First-principles data

## L12 NbRh3
r2SCANh results
heat of formation: -0.66 eV atom⁻¹

## orthorhombic FO5PbSeV in No. 61
revPBE results
calculated band gap E_g: 2.94 eV
lab value: FO5PbSeV (orthorhombic): band gap 2.69 eV

## rhombohedral copper(I) chromite in No. 166
r2SCAN+D3 results
average volume per atom: 10.7 A^3/atom
lab value: volume 10.91 Å³/atom (diffraction)

## triclinic BaI4O12Pd in No. 1, r²SCAN-relaxed geometry
G0W0@r2SCAN results
calculated direct gap E_g^dir: 4.17 eV
lab value: band gap 1.97 eV (UV-vis diffuse reflectance)

## rutile magnesium difluoride
DFT (PBE) results
high-frequency relative permittivity: 2.01
lab value: electronic permittivity 1.9 (rutile)

## cotunnite (lead dichloride)
PET-OMat (a learned potential that was trained on PBE), at its own relaxed structure and not DFT's results
heat of formation: -1.15 eV atom⁻¹
lab value: formation enthalpy -359 kJ/mol (standard enthalpy quoted from a thermochemical table)

## tetragonal Mn7O12Si in No. 142
DFT (r2SCAN) results
length of lattice vector a: 9.448 Å
length of lattice vector c: 18.682 Å
lab value: a = 9.432, c = 18.703 Å (braunite, single crystal, X-ray diffraction)

## Cs2TlAgBr6 in Fm-3m
DFT (PBE) results
average volume per atom: 36.1 A^3/atom